First-principles data

DFT-PBEsol predicts that AlBP2 [C2/m, no. 12] has an enthalpy of formation of -0.07 eV atom⁻¹.
PBE0@PBE predicts that GaAlO3 [Cm, no. 8] (+3% biaxial strain in the (100) plane, other dimensions held) has a computed lowest direct band-gap energy E_dir of 5.371 eV. Measurements on GaAlO3 (alloy, R-3c) find a band gap of 6.45 eV (film, XPS energy-loss onset).
mBJ predicts that Ge5Si [P3m1, no. 156] (+2% biaxial strain in the (0001) plane, other dimensions held) has a computed lowest direct band-gap energy E_dir of 0.656 eV.
PW91 predicts that YNbO4 [P-4m2, no. 115] (remark: doubtful: it includes the strain energy of another functional's geometry) has an enthalpy of formation of -3.02 eV atom⁻¹.
PBE+D3(BJ) gives Na2H2OSe [Pm, no. 6] a computed VBM–CBM gap of 2.40 eV.
rev-vdW-DF2 predicts that GeSn2C2 [Imm2, no. 44] has an average DOS within approximately ±0.2 eV of the Fermi level of 0.358 states/eV per atom.
DFT (LDA) gives LiCdH2 [P4/mmm, no. 123] (at 2.5 GPa) a computed VBM–CBM gap of 0.00 eV.
DFT-r2SCAN gives ordered ZnSe0.5Te0.5 [P3m1, no. 156] (-2.4% uniaxial strain along [0001]) an orientationally averaged effective hole mass (harmonic average) of 0.319 m₀, a strain energy Es of 4.661 meV per atom and a longitudinal stress in uniaxial tension (+) or compression (−) of -2.357 GPa.
revPBE+D3(BJ) gives SrSbSe2F [P4/nmm, no. 129] a volume of 23.6 Å³/atom.
PET-MAD-S 1.6 (machine-learned potential) predicts that Ca2SnS4 [Ama2, no. 40] has an enthalpy of formation of -1.57 eV atom⁻¹.
RPBE gives Hf2Ge [I4/mcm, no. 140] (-1% biaxial strain in the (001) plane) an average DOS within approximately ±0.2 eV of the Fermi level of 0.383 states/eV per atom.
MACE-MPA-0 (machine-learned potential) gives TiWO5 [Pmn21] (+0.5% biaxial strain in the (001) plane) a strain energy Es of 0.597 meV per atom and a mean in-plane normal stress in the tension-positive convention of 1.356 GPa.